HfZr2CN2 (C2), +3.6% uniaxial strain along [010], other dimensions held by PET-OMat-S (machine-learned potential) => strain energy 19.62 meV/atom, σ (uniaxial, tension positive) 13.84 GPa
Ba$_2$ZrTiO$_6$ (P4/mmm), at 5 GPa by DFT (PBE) (remark: doubtful) => electron effective mass 0.70 m0
Cs$_2$PbSnI$_6$ (Pmc2$_1$) by DFT-LDA => electron effective mass 0.46 m0
ordered PbSe$_{0.25}$Te$_{0.75}$ (R-3m) by PW91 => theoretical E$_g$ 0.51 eV
TiWSe5 (Pmn21), at 2.5 GPa by HSE06 hybrid DFT => theoretical E$_g$ 0.97 eV
germanium(II) telluride (P6$_3$mc) by CHGNet 0.3.0 (machine-learned potential) => volume per atom 33.5 Å^3/atom; vs experimental value: GeTe (Fm-3m): volume = 27.16 Å³/atom (diffraction)
InBiSe (P3m1), -0.8% biaxial strain in the (0001) plane by PBE+D3(BJ) => mean density of states in a window of roughly ±0.4 eV centred on E$_F$ 0.551 states/eV per atom
PbCP$_2$H$_5$I$_3$ (Amm2) by HSE06@PBE => theoretical E$_g$ (direct) 1.913 eV
CoNi$_3$Si$_4$ (Pm), +3% biaxial strain in the (100) plane by DFT (PBEsol) => volume per atom 12.1 Å^3/atom
Sn$_6$C$_5$ (C2/m) by MS2 => mean density of states in a window of roughly ±0.4 eV centred on E$_F$ 0.275 states/eV per atom
Ta$_2$Nb$_3$C$_2$N$_3$ (Amm2), -1% biaxial strain in the (001) plane by RPBE => mean density of states in a window of roughly ±0.2 eV centred on E$_F$ 0.491 states/eV per atom
Ni2Ga (P63/mmc) by SCAN (remark: doubtful) => mean density of states in a window of roughly ±0.2 eV centred on E$_F$ 0.466 states/eV per atom
BiNbSe$_4$ (P2/m), +4.5% biaxial strain in the (100) plane by PBE+D3(BJ) => first-shell Nb bond distance (max.) 2.658 Å, strain component in the direction normal to (100) -3.129 %
ScGa$_3$Al$_2$As$_6$ (P3m1) by DFT (PBEsol) => theoretical E$_g$ (direct) 0.874 eV
Ga$_2$SiTe (P3m1), +2% biaxial strain in the (0001) plane by DFT-LDA => volume per atom 26.0 Å^3/atom
Hf$_3$Si$_3$N$_8$ (R3) by rev-vdW-DF2 => electron effective mass 0.90 m0